PBEsol+U predicts that In$_2$MnZnF$_6$ (Fm$\bar{3}$m) has a volume of 14.5 Å³/atom.
r²SCAN gives CdMg4O5 (I-4m2) an elastic constant C33 of 146.0 GPa, an elastic constant C44 of 60.50 GPa, a Poisson's ratio (Hill average) of 0.353, a longitudinal speed of sound in a polycrystal of 6.772 km/s, a transverse speed of sound in a polycrystal of 3.228 km/s and an elastic Debye temperature of 463.7 K.
MS-PBEl predicts that VTi$_2$SiC$_4$ (P3m1) (-1% uniaxial strain along [11-20]) has a density of states within about 0.2 eV of the Fermi level of 0.285 states/eV per atom.
r²SCAN gives BaSr$_2$Zn (P4mm) a resistivity from phonons at 300 K (in the basal plane) of 50.13 μΩ cm, a resistivity from phonons at 300 K (along c) of 39.88 μΩ cm, an electron-phonon coupling constant λ of 0.371 and an electrons' mean free path at 300 K of 6.897 nm.
PBEsol gives Ca$_8$Zn$_3$Ag (P422) (remark: doubtful: the k-mesh, or the interpolation on it, may be too coarse) a highest zone-centre vibration of the computed cell of 177.2 cm⁻¹.
In the lab, Ba4Ta2O9 (P63/m) shows a volume of 17.83 Å³/atom (diffraction). SevenNet-l3i5 (machine-learned potential) predicts that Ba4Ta2O9 (P63/m) has a volume of 18.3 Å³/atom.
PET-OMat-S (machine-learned potential) predicts that In3Al2P5 (R3m) has a lowest optical phonon at the zone centre (negative if imaginary) of 42.39 cm⁻¹, a mean lattice thermal conductivity at 300 K of 26.70 W/(m K), a lattice thermal conductivity across the c axis at 300 K of 32.44 W/(m K), a lattice thermal conductivity along the c axis at 300 K of 15.22 W/(m K) and a mean lattice thermal conductivity at 300 K with a single isotope of each element of 26.78 W/(m K).
AM05 predicts that InAl3P2SbAs (Cm) has an energy of formation of -0.28 eV/atom.